Calculated properties

Task: estimate the GW (G0W0 from r2SCAN) result for Ga4In2S5Se [Cm, No. 8] (applied [010]–[100] shear of +5.4%).
Answer: calculated Eg^dir 2.247 eV

Q: What does HSE06 give for a two-dimensional structure of BiGeSbTe4?
A: The calculated Eg^dir is 0.811 eV.

Task: estimate the HSE06 result for Lu6O12Te [R-3, No. 148] (cell parameters taken from Bi6TeO12).
Answer: calculated Eg^dir 4.081 eV

Task: estimate the SCAN result for AlGaN2 [P3m1, No. 156] (uniaxially strained by -2.4% along [0001]).
Answer: calculated Eg^dir 3.439 eV

Q: What does LAK give for In4AlP4Sb [Imm2] (+3% biaxial strain in the (001) plane)?
A: The calculated Eg^dir is 0.801 eV.

Task: estimate the r2SCAN+SOC result for rocksalt GaN [Fm-3m, No. 225].
Answer: calculated Eg^dir 3.363 eV
Experimentally, GaN (hexagonal, P63mc) has a band gap of 3.4 eV.

Q: What does r2SCAN give for chalcopyrite CuBSe2 [I-42d] (at 12 GPa)?
A: The calculated Eg^dir is 1.492 eV.

Task: estimate the r2SCAN result for Ga2N8Sc3Y3 [R3m, No. 160].
Answer: calculated Eg^dir 1.350 eV

Task: estimate the HSE06@PBE result for As3Cd2I [C2/c, No. 15] (+2% (010) biaxial strain).
Answer: calculated Eg^dir 1.723 eV

Task: estimate the GLLB-SC result for monoclinic Cu2GeS3 [Cc, No. 9] (-3% (100) biaxial strain).
Answer: calculated Eg^dir 1.360 eV
In experiments on unstrained Cu2GeS3 (Cc), the band gap is 1.59 eV (exciton photoluminescence).

Q: What does DD-r2SCANH give for CaPdO3 [P63/mmc] (at 4 GPa)?
A: The calculated Eg^dir is 3.638 eV.

Q: What does HSE06+D3 give for B2Cl3I3 [P-6] (at 1 GPa)?
A: The calculated Eg^dir is 3.715 eV.

Task: estimate the r2SCAN result for thortveitite-type Ge2In2O7 (applied [001]–[010] shear of +3%).
Answer: calculated Eg^dir 2.671 eV
In experiments on unstrained Ge2In2O7 (C2/m), the band gap is 4.43 eV.

Q: What does HSE06+D3 give for C4H10F4SnS2 [P21/c, No. 14]?
A: The calculated Eg^dir is 5.624 eV.

Q: What does HISS give for ZnSnSb2 [I-42d] (+3% uniaxial strain along [100])?
A: The calculated Eg^dir is 0.753 eV, the ΔE vs. the undeformed cell is 4.913 meV per atom and the tension-positive uniaxial stress is 1.723 GPa.
Measurements on unstrained ZnSnSb2 (I-42d) find a band gap of 0.4 eV.

Task: estimate the Hartree-Fock result for Mo3S2Se2Te2 [Cm, No. 8] (pressure: 1.5 GPa).
Answer: calculated Eg^dir 4.943 eV